DFT results

crystal & space group & case & theory & remark & result & expt. \\
\hline
NbEuNaKO5 & P4/nmm & (100) facet, 5.6 Å film & HSEsol & - & maximum atom-resolved spin moment 5.953 μ_B & - \\
GaFeCsF6 & P312 & (11-20) facet, 5.4 Å film & DFT (r2SCAN) & doubtful: the result may have an error that comes from the set-up or the analysis & maximum atom-resolved spin moment 3.383 μ_B & - \\
fergusonite NbGdO4 & - & - & optPBE-vdW & - & maximum atom-resolved spin moment 6.770 μ_B & - \\
NaGdSe2 & R-3m & (11-20) surface, 6.2 Å film & HSEsol & - & maximum atom-resolved spin moment 7.036 μ_B & - \\
NiPSe3 & C2/m & nanosheet, 2 layers & hybrid DFT (HSE06) & not the ground state & maximum atom-resolved spin moment 1.462 μ_B & - \\
PH4Br & P4/nmm & neutral H interstitial, 48-atom cell & DFT (LDA) & doubtful: differences from other cells or methods may come from unequal k-meshes, smearings or other settings & maximum atom-resolved spin moment 0.576 μ_B & - \\
MnBaP2Se8 & P-3 & (10-10) facet, 10.5 Å film & HSE12s & - & maximum atom-resolved spin moment 4.138 μ_B & - \\
Ti2TaO6 & P42/mnm & - & mTASK & - & maximum atom-resolved spin moment 0.451 μ_B & - \\
ScTi2VO6 & R3 & - & DFT (r2SCAN) & - & maximum atom-resolved spin moment 2.099 μ_B & - \\
Fr4OCl2 & I4/mmm & P substituting for O, 1 in 5 & hybrid DFT (HSE06) & doubtful: differences from other cells or methods may come from unequal k-meshes, smearings or other settings & maximum atom-resolved spin moment 0.319 μ_B & - \\
CuBa2TeO6 & C2/m & - & DFT (r2SCAN) & - & maximum atom-resolved spin moment 0.670 μ_B & - \\
kieserite-type H2CoSO5 & - & - & MS2 & - & maximum atom-resolved spin moment 2.736 μ_B & - \\
CrAsTe & P213 & (001) facet, 12.5 Å film & HISS & - & maximum atom-resolved spin moment 3.364 μ_B & - \\
ReSrBa2O6 & R-3 & - & HLE16 & - & maximum atom-resolved spin moment 0.833 μ_B & - \\
CrHgF6 & R-3 & - & LDA+U & - & maximum atom-resolved spin moment 2.096 μ_B & - \\
Fe8Mn3Si5 & Pm-3m & - & DFT-PBEsol & - & maximum atom-resolved spin moment 2.469 μ_B; Poisson's ratio (Voigt–Reuss–Hill average) 0.301; polycrystalline longitudinal sound velocity 7.539 km/s; transverse wave speed cT in a polycrystalline solid 4.019 km/s; Debye temperature derived from elastic moduli 611.8 K & - \\
Pd2NpGe2 & I4/mmm & (100) facet, 4.1 Å film & DFT-PBEsol & doubtful: the result may have an error that comes from the set-up or the analysis & maximum atom-resolved spin moment 3.720 μ_B & - \\
IrCs2OCl5 & Cmcm & (001) facet, 17.3 Å film & r2SCAN+D3(BJ) & - & maximum atom-resolved spin moment 0.834 μ_B & - \\
Na2SrCoO4 & I-4 & (100) surface, 5.7 Å film & hybrid DFT (HSE06) & - & maximum atom-resolved spin moment 2.141 μ_B & - \\
åkermanite-type CoBa2Ge2O7 & - & - & r2SCAN+rVV10 & - & maximum atom-resolved spin moment 2.549 μ_B & ordered moment = 2.81 μB (for Co, extrapolated to 0 K, by neutron diffraction, on a single crystal) \\
NiInO3 & Pnma & (001) facet, 5.1 Å film & DFT (r2SCAN) & - & maximum atom-resolved spin moment 0.866 μ_B & - \\
GdRbO2 & R-3m & (11-20) facet, 5.3 Å film & HISS & - & maximum atom-resolved spin moment 6.931 μ_B & - \\
Al4CoRh2Ir & R-3m & (11-20) facet, 6.2 Å film & r2SCAN+rVV10 & - & maximum atom-resolved spin moment 1.504 μ_B & - \\
NiBiF6 & R-3 & Zn_Ni defect, 1 in 4 & HSEsol & doubtful: the cells may differ in a second way, such as a distortion that only some of them made, so their differences needn't come from the stated change & maximum atom-resolved spin moment 0.898 μ_B & - \\